DFT results

Crystal, Symmetry, measured, Functional, Result
hexagonal yttrium(III) fluoride, P6₃/mmc, -, r2SCAN shifted to the HSE06 gap, direct absorption edge (α = 1 μm⁻¹) 9.90 eV; calculated absorption onset relative to the band gap 0.11 eV; direct absorption edge (α = 10 μm⁻¹) 10.01 eV; direct contribution to the absorption coefficient at 589 nm 0.00 per μm; ideal PCE at 0.5 μm absorber thickness (direct transitions only) 0.0 %
tetragonal BaZn₂Ga₂, P4/nmm, -, r²SCAN, electronic density of states at the Fermi level N(E_F) 0.40 per eV per atom
Sr2Co2Ge2C, C2/m, -, r²SCAN, net magnetic moment μ 0.0 μB per atom
orthorhombic K₃Np₂O₅F₂, Cmcm, -, r2SCAN+U, convex hull distance ΔE_hull 70 meV atom⁻¹; crystallographic density D_x 5.60 g/cm3
monoclinic Sn₃GeS₄, Pm, "Ge0.25Sn0.75S (Pnma): smallest direct gap = 1.31 eV (nanostructure, diffuse reflectance)", r2SCAN+rVV10, calculated E_g^dir (with SOC) 1.32 eV
LaAgTeSe, R-3m, -, r2SCAN+rVV10, crystallographic density D_x 6.45 g/cm3
orthorhombic CrFeRh₂, Pmmm, -, r²SCAN, Bader partial charge averaged over Cr sites 0.88 e; Bader partial charge averaged over Fe sites 0.55 e; Bader partial charge averaged over Rh sites -0.71 e
monoclinic TaPd₂Au₂, C2/m, -, r²SCAN, position of the reflectivity dip 460 nm; reflectance R(λ_dip) 51 %
monoclinic Sr₂GaSnN, P2₁/m, -, r2SCAN+rVV10, interband part of Im ε(ω) at a photon energy of 3 eV 10; interband part of Im ε(ω) at a photon energy of 5 eV 6.9
cubic Ba₂HfIrO₆, Fm-3m, -, r²SCAN, ΔE_f -2.7 eV/atom
Pt2GaAl3, Pmc21, -, r²SCAN, density of states at the Fermi energy including spin-orbit interaction 0.30 per eV per atom
tetragonal Fr₂CaI₂Cl₂, I4/mmm, -, r2SCAN+rVV10 shifted to the HSE06 gap, static refractive index n(0) 1.78; electronic dielectric constant 3.16; refractive index n (λ = 589 nm) 1.81; zero-frequency electronic birefringence Δn(0) 0.023; refractive-index anisotropy at 589 nm 0.027; V_d 31
orthorhombic Ti₆Rh₅Cu, Immm, -, r²SCAN, Bader partial charge averaged over Ti sites 1.40 e; Bader partial charge averaged over Rh sites -1.52 e; Bader partial charge averaged over Cu sites -0.78 e
hexagonal Sc₆AlBi₂, P-62m, -, r²SCAN, "ħω_p (intraband, unscreened) 1.61 eV; minimum Drude plasma frequency over polarization directions 1.39 eV; position of the lowest plasmon resonance 13.67 eV; absorptance averaged over the solar spectrum in the opaque limit 54 %; visible transmittance T_vis at a film thickness of 10 nm 36 %; width of the energy range where the principal components of Re ε differ in sign 0.00 eV"
BiSeBr, P63mc, -, r2SCAN shifted to the HSE06 gap with spin–orbit coupling, real part of the refractive index at 589 nm with the electric field perpendicular to c 3.76; refractive index n in the crystallographic c direction at λ = 589 nm 3.25
UHg2, P6/mmm, -, r²SCAN, worst-axis ρ_0λ 37.5 ×10⁻¹⁶ Ω m²